Computed values

GGA-PBEsol run on spinel CoCr2O4 in Fd-3m finished: volume = 10.0 Å³/atom; vs observed: volume 10.34 Å³/atom (diffraction)
MACE-MPA-0 (machine-learned potential) run on SrAg2ZrSn2 in R3m, (0001) biaxial strain, ε = -0.8% finished: volume = 25.8 Å³/atom
GGA-PBEsol run on La2RuAlO6 in P4/mmm, at 3 GPa finished: computed band gap = 0.00 eV
LDA run on ZrSiO4 in F-43m finished: formation energy = -3.18 eV/atom; vs observed: ZrSiO4 (zircon, I41/amd): formation enthalpy -2033.4 kJ/mol (298 K)
GGA-PBE run on AuBe in R-3m (remark: doubtful: it includes the strain energy of another functional's geometry) finished: energy relative to the P213 structure = 227.2 meV/atom
GW (G₀W₀@PBE) run on HgMgSe2 in P3m1 finished: computed smallest direct gap = 0.693 eV
GGA-PBE run on BiRuO3 in R3c, (0001) biaxial strain, ε = +1.5% finished: density of states within about 0.2 eV of the Fermi level = 0.683 states/eV per atom, energy relative to the unstrained cell = 5.399 meV/atom, mean in-plane stress, positive in tension = 4.822 GPa
EAM (force field) run on CoNiCu in Imm2, (100) biaxial strain, ε = -1.5% finished: volume = 11.1 Å³/atom
LDA run on ZnSnGe2O4 in I4mm (remark: without LO-TO splitting) finished: highest zone-center phonon frequency = 564 cm-1
GGA-PBEsol run on Y2InAlN4 in P3m1 finished: bulk modulus = 129 GPa
r²SCAN run on In4GaSb5 in Imm2 finished: volume = 33.9 Å³/atom
GGA-PBE run on Ti6TaVC4 in Cm, at 6 GPa finished: lattice constant a = 10.37 Å, lattice constant b = 5.971 Å, lattice constant c = 5.981 Å, density = 6.208 g/cm³, mean distance to the nearest neighbour = 2.064 Å, shortest distance from Ti to its first shell of neighbours = 2.070 Å
LAK run on Sr2ZrTiO6 in Fm-3m finished: hole mass (harmonic mean over directions) = 1.264 m_e
SevenNet-0 (machine-learned potential) run on In3SbAs2 in P3m1 finished: shear modulus (Hill average) = 13.44 GPa, Young's modulus (Hill average) = 36.18 GPa, elastic constant C11 = 54.87 GPa, elastic constant C12 = 29.39 GPa, elastic constant C13 = 30.11 GPa, elastic constant C33 = 65.08 GPa
PET-MAD-S 1.6 (machine-learned potential) run on Na3AsSe3 in P2_13, (001) biaxial strain, ε = +1.2% finished: volume = 25.5 Å³/atom
GW (G₀W₀@PBE) run on MgO finished: computed band gap = 6.85 eV; vs observed: band gap 7.8 eV (direct)
GGA-PBEsol run on layered hexagonal ScN, input structure in space group P63/mmc finished: computed smallest direct gap = 1.058 eV; vs observed: ScN (rock-salt, Fm-3m): smallest direct gap 2.1 eV
LDA run on YTaO4 in Pmn2_1 finished: computed smallest direct gap = 4.455 eV; vs observed: YTaO4 (C2/c): band gap 5.0 eV (transmittance)
GGA-PBEsol run on As2SeS2, sheet finished: computed band gap = 1.94 eV
LDA run on BN in P-6m2, -1.5% axial strain in the [11-20] direction finished: energy relative to the unstrained cell = 5.397 meV/atom, uniaxial stress, positive in tension = -13.35 GPa
PET-OMat-S (machine-learned potential) run on Sn3S4Se2, two-dimensional structure, uniaxially strained in-plane by +1.5%, normal to a shortest lattice vector, remaining dimensions unchanged finished: energy relative to the unstrained cell = 1.723 meV/atom, uniaxial stress, positive in tension = 0.893 N/m
vdW-DF2 run on Ge2Au2Te5 in P-3m1, P-3m1 atomic arrangement with 0% mixed pairs finished: computed band gap = 0.00 eV
r2SCAN+D4 run on As2Se3 in C2/m finished: volume = 24.3 Å³/atom; vs observed: volume 23.13 Å³/atom (diffraction)
GGA-PBE run on GeSi11C2 in R3m, (0001) biaxial strain, ε∥ = +2.4%, ε⊥ = 0 finished: density of states within about 0.4 eV of the Fermi level = 0.071 states/eV per atom
GGA-PBE run on K3S2O in P3, -0.8% biaxial strain in the (0001) plane finished: volume = 26.9 Å³/atom
PBE+D2 run on YSc2GaN4 in R3m (remark: doubtful: it includes the strain energy of another functional's geometry) finished: formation energy = -1.45 eV/atom
HSE06@PBE run on HfZrO4 in P2_1 finished: computed smallest direct gap = 6.233 eV
GGA-PBEsol run on Y3In2Al2GaN8 in Cm finished: shortest distance from Al to its first shell of neighbours = 2.055 Å, longest distance from Al to its first shell of neighbours = 2.251 Å
GGA-PBEsol run on Al3In in I4/mmm, +1% biaxial strain in the (001) plane (remark: doubtful: the k-mesh, or the interpolation on it, may be too coarse) finished: lattice constant c = 8.197 Å, density = 4.344 g/cm³, mean distance to the nearest neighbour = 2.960 Å, shortest distance from Al to its first shell of neighbours = 2.960 Å, longest distance from Al to its first shell of neighbours = 3.022 Å, strain normal to the (001) plane = -1.578 %
SCAN run on HfO2 in Pca2_1, +0.8% axial strain in the [010] direction finished: mean electron effective mass = 2.24 m_e
GGA-PBE run on GaAlN2 in R3m finished: density = 4.622 g/cm³, mean distance to the nearest neighbour = 1.918 Å, lattice constant a = 3.164 Å, lattice constant c = 15.50 Å, mean distance from the Ga site to its 4 nearest neighbours = 1.960 Å
MACE-MPA-0 (machine-learned potential) run on PdZnAl in F-43m finished: shear modulus (Hill average) = 11.39 GPa, Young's modulus (Hill average) = 32.77 GPa, elastic constant C11 = 97.37 GPa, elastic constant C12 = 83.64 GPa, elastic constant C44 = 16.00 GPa, Poisson's ratio (Hill average) = 0.438